DFT results

trigonal Pd2Te2SeS (space group P3m1) by rVV10 => C33 73.74 GPa, C44 12.36 GPa, ν_VRH 0.358
monoclinic Ag6Zn6Sn (space group C2/m), neutral Ag-site vacancy (site 3 of 3), 26-atom simulation cell by HSE06 => density of states within about 0.4 eV of the Fermi energy 0.233 states/eV per atom
monoclinic TiSiNbGe3 (space group C2), (100) facet, 6.4 Å slab by HSE06 => density of states within about 0.2 eV of the Fermi energy 0.362 states/eV per atom
rhombohedral Al2PbBr6 (space group R3) by r2SCAN+D3(BJ) => theoretical density 4.092 g/cm^3, average nearest-neighbor distance ⟨d_NN⟩ 2.444 Å, a 6.814 Å, c 22.42 Å, average distance from Al to its 4 nearest neighbors 2.396 Å
orthorhombic MnFe6Ga6 (space group Immm) by PBEsol => density of states within about 0.4 eV of the Fermi energy 0.542 states/eV per atom, spin polarization near the Fermi level -34.07 %, largest on-site spin moment 3.572 Bohr magnetons
hexagonal Hf3Rh2In3 (space group P-62m), Fe on the Rh site, 1 out of 6 by PBEsol => density of states within about 0.4 eV of the Fermi energy 0.486 states/eV per atom
tetragonal YCu6Ge2 (space group P4/mmm), neutral Cu-site vacancy (14-fold site), 36-atom simulation cell by r2SCAN+rVV10 => density of states within about 0.4 eV of the Fermi energy 0.320 states/eV per atom
trigonal Ta2N (space group P-31m), (11-20) facet, 10.5 Å slab by PET-OMAD-S (machine-learned potential) => E_surf 3.12 J/m²
hexagonal TaMo3Se8 (space group P-6m2), Te on the Se site (site 4 of 4), 1 out of 24 by GFN1-xTB (tight binding) (remark: doubtful: it relaxed to a cell whose proportions differ from the given one's by over 8%) => density of states within about 0.4 eV of the Fermi energy 0.328 states/eV per atom
trigonal Mg3Y3Ir2Zn (space group P31m), neutral Zn interstitial, 27-atom simulation cell, with respect to the elemental phases by HSE06 (remark: doubtful: it includes the strain energy of another functional's geometry) => formation energy E_f 1.67 eV
triclinic Nb3Ni5Sb5 (space group P1), Mo on the Nb site (site 1 of 2), 1 out of 6 by PBEsol => ΔE_sub 1.48 eV
MgY2 (space group Cmcm), (001) surface, 10.8 Å film by r2SCAN => E_vac − E_F 3.45 eV
cubic BaSnO3 (space group Pm-3m) by DSH => computed largest eigenvalue gap in the neighborhood of the Fermi level 3.758 eV, computed energy of the lowest unoccupied state relative to the highest occupied state 3.758 eV [observed: band gap = 2.99 eV (cubic perovskite, single crystal, 300 K, optical absorption)]
HfMn4As2 (space group P42/mnm), (100) surface, 10.4 Å film by r2SCAN (remark: doubtful: it includes the strain energy of another functional's geometry) => E_surf 0.79 J/m²
Al4Zr4Te3Se (space group I4mm) by r2SCAN => formation energy -0.31 eV per atom
tetragonal WPtAl (space group I-4m2), neutral Al-site vacancy (next to 4 Al, 4 Pt and 4 W), 24-atom simulation cell by r2SCAN+rVV10 => density of states within about 0.4 eV of the Fermi energy 0.501 states/eV per atom
hexagonal W3Cr2N5 (space group P-6m2), Ti on the W site (site 2 of 2), 1 out of 12 by PBEsol+DMFT => largest lasting magnetic moment of any d shell in the paramagnetic regime 0.855 Bohr magnetons, max. instantaneous d moment 2.157 Bohr magnetons
orthorhombic LaPt2Ge (space group Pnma), (100) facet, 7.6 Å slab by PBEsol => density of states within about 0.2 eV of the Fermi energy 0.671 states/eV per atom
monoclinic RuBi2O6 (space group C2/m), Sn on the Bi site (8-fold site), 1 out of 8 by PBEsol+DMFT => largest lasting magnetic moment of any d shell in the paramagnetic regime 0.505 Bohr magnetons, max. instantaneous d moment 1.753 Bohr magnetons
tetragonal LaIrPdAs2 (space group P4/nmm), Sn on the As site (5-fold site), 1 out of 16 by r2SCAN => a 4.442 Å, c 9.854 Å, average of the 5 shortest interatomic distances from the doping site 2.693 Å, ΔV/V (per-atom volumes) 1.024 %
monoclinic RbZnInAs2 (space group C2/m), (100) facet, 20.2 Å slab by HSE06 => ionization energy 4.03 eV
orthorhombic CaLaNi4In2 (space group Pmm2), neutral La on the In site (site 1 of 2), 32-atom simulation cell by PBEsol => density of states within about 0.4 eV of the Fermi energy 0.736 states/eV per atom
cubic InTe (space group Fm-3m), Pt on the In site, 1 out of 16 by r2SCAN+SOC => density of states within about 0.4 eV of the Fermi energy 0.415 states/eV per atom
monoclinic Ba6Zn3InGe4 (space group C2) by LDA (remark: doubtful: it includes the strain energy of another functional's geometry) => formation energy -0.49 eV per atom